S at the C position (next to 6 Hf) in Hf3NbC4 [R-3m, rhombohedral] (substituted fraction x = 1/16) was studied in DFT-LDA, where its density of electronic states g(E) within roughly 0.4 eV on either side of the Fermi level equals 0.225 states/eV per atom.
Cu3TaSe2S2 [Cmm2, orthorhombic] was studied in DFT-LDA (remark: doubtful: it includes the strain energy of another functional's geometry), where its formation energy per atom equals -0.5 eV/atom.
Within DFT (PBEsol), a 2D sheet of BiSb3Se2Te4 is found to have an EA of 4.4 eV.
The (110) facet of zinc-blende GaAs [F-43m, cubic] (t_film = 4.0 Å) was studied in PBEsol+D3, where its calculated E_gap equals 1.5 eV. In the lab, bulk GaAs (zincblende, F-43m) shows a band gap of 1.42 eV (300 K, spectroscopic ellipsometry).
Within DFT (PBEsol), MnCoP [Pnma, orthorhombic] is found to have a magnetic moment of 1.0 μ_B/atom. When it is measured, the net moment is 1.01 μB/atom (from the magnetisation).
gamma-MoC was studied in DFT (PBEsol), where its formation energy per atom equals -0.2 eV/atom. In the lab, MoC (P-6m2) shows a formation enthalpy of -8.4 kJ/mol (simple hexagonal, 298 K).
A neutral interstitial H atom in Si6GeC5 [P31m, trigonal] (supercell size: 36 atoms) was studied in DFT (PBE), where its greatest distance moved by any host atom equals 0.053 angstrom.
Within DFT (PBE), HfSn3O8 [P3m1] is found to have a ρ of 3.091 g/cm^3, an average nearest-neighbor distance ⟨dNN⟩ of 1.931 angstrom, a lattice constant a of 6.312 angstrom, a c of 10.31 angstrom and a mean nearest-neighbour (NN) distance of tin for a coordination number of 4 of 1.933 angstrom.
A neutral In-on-Ga antisite defect (site 2 of 3) in Cu4InGa3O8 [P2/m, monoclinic] (supercell size: 32 atoms) was studied in r2SCAN+D3(BJ)-ATM, where its calculated largest Eg near the Fermi energy equals 1.059 eV and its calculated HOMO-LUMO energy gap ΔEHL equals 1.059 eV.
Within PBE+D3(BJ), a sheet of AlVSe4 [P2/m] (2 layers) is found to have a degree of spin polarisation around EF of 36.94 % and a highest spin magnetic moment among all atomic sites of 0.225 μB.
Within DFT-LDA, the (110) surface of rock-salt SrSe [Fm-3m] (19.7 Å film) (remark: doubtful: it includes the strain energy of another functional's geometry) is found to have a γ_surf of 0.9 J m-2.
Within r2SCAN+rVV10, P at the O position (site 2 of 2) in inverse trirutile Fe2TeO6 (x_P = 8.33%) is found to have a density of electronic states g(E) within roughly 0.4 eV on either side of the Fermi level of 0.195 states/eV per atom, a degree of spin polarisation around EF of -74.71 %, a total magnetic moment per cell of 11.18 μB and a highest spin magnetic moment among all atomic sites of 4.071 μB.
Within r2SCAN meta-GGA, a film, in (001) orientation, of HfSi2 (~9 Å thick, outermost Hf replaced by Zr) is found to have a density of electronic states g(E) within roughly 0.2 eV on either side of the Fermi level of 0.333 states/eV per atom.
Within HSE06@PBE, a sheet of BiSb3SeTe5 is found to have an EA of 4.1 eV.
Within DFT-LDA, the (110) facet of Na3Cl2Br [I4/mmm, tetragonal] (t_film = 11.4 Å) is found to have an EA of 2.3 eV.
A film, in (10-10) orientation, of Co (~11 Å thick, outermost Co replaced by Ru) was studied in DFT (PBE), where its work function φ equals 4.9 eV.
BiSi15 [P1, triclinic] (distant dopant pair) was studied in r2SCAN meta-GGA, where its lattice constant a equals 9.243 angstrom, its lattice constant b equals 9.220 angstrom, its c equals 10.15 angstrom and its closest separation of the Bi atom pair equals 4.076 angstrom.
Si substituting for P (site 1 of 4) in Ga3BP4 [R3m] (6.25% Si) was studied in DFT (PBEsol), where its calculated largest Eg near the Fermi energy equals 0.752 eV and its calculated HOMO-LUMO energy gap ΔEHL equals 0.000 eV.
Within DFT (PBE), the (100) facet of Ag3Sb [Pmmn, orthorhombic] (t_film = 9.8 Å) is found to have a work function φ of 4.4 eV.
Within r2SCAN meta-GGA, Sb at the Se position (site 6 of 7) in a sheet of Pt4Se7Te (x_Sb = 14.3%) (remark: doubtful) is found to have a work function φ of 5.4 eV.
Within DFT-LDA, CoFe [Cmmm, orthorhombic] is found to have a density of electronic states g(E) within roughly 0.2 eV on either side of the Fermi level of 0.887 states/eV per atom, an avg. Fermi velocity vF of 3.693 10⁵ m/s, a degree of spin polarisation around EF of -66.31 % and a highest spin magnetic moment among all atomic sites of 2.646 μB. Experimentally, Fe0.5Co0.5 (B2, Pm-3m) has an ordered moment of 3 μB (for Fe, ordered alloy, approximate value, polarised neutron diffraction).
Within DFT (PBE), the (11-20) facet of HfZrRu2Sb2 [R3m, rhombohedral] (t_film = 6.6 Å) (remark: doubtful: it includes the strain energy of another functional's geometry) is found to have a γ_surf of 1.5 J m-2.
Within LDA (VWN), Sb at the Sn position in SnSi3Ge4 [P-43m, cubic] (substituted fraction x = 1/4) is found to have a calculated HOMO-LUMO energy gap ΔEHL of 0.000 eV.
SnGeTeSe [Cm, monoclinic] was studied in LAK, where its calculated E_gap equals 0.4 eV.
Fe4CoNi2 [R-3m, rhombohedral] was studied in MEAM (force field) (remark: without LO-TO splitting), where its highest-frequency Γ mode without LO–TO splitting equals 285 cm-1.
Within DFT-LDA, a film, in (001) orientation, of CaBr2 (approximately 11 Å thick) is found to have an ionisation energy of 6.6 eV.
Within revTPSS, HfTaZr2Ti4Si8 [Cm] is found to have a density of electronic states g(E) within roughly 0.4 eV on either side of the Fermi level of 0.361 states/eV per atom.
Within rSCAN, Sb substituting for Si (site 5 of 6) in Si3CGe2 [P3m1] (16.7% Sb) is found to have a calculated HOMO-LUMO energy gap ΔEHL of 0.000 eV.
Within DFT (PBEsol), Al at the Fe position (next to 6 Fe and 5 Ge) in Fe3Ge2 [P-6m2, hexagonal] (x_Al = 5.56%) is found to have a lattice constant a of 3.949 angstrom, a c of 4.848 angstrom, a ⟨dNN⟩ (dopant site, 11-fold coordination) of 2.492 angstrom and a ΔV_atom/V_atom of 0.823 %.
Within DFT (PBE), rock-salt AlSb [Fm-3m] (remark: doubtful) is found to have a density of electronic states g(E) within roughly 0.4 eV on either side of the Fermi level of 0.496 states/eV per atom.
Within DFT (PBE), Ba2InBi [Amm2] is found to have a lowest optical phonon frequency at Γ (imaginary shown as negative) of 41.20 cm-1.
A neutral interstitial H atom in WS2 [P63/mmc, hexagonal] (sulfur-rich, 24 atoms/cell) was studied in PBE+D3(BJ), where its defect formation energy equals 1.7 eV.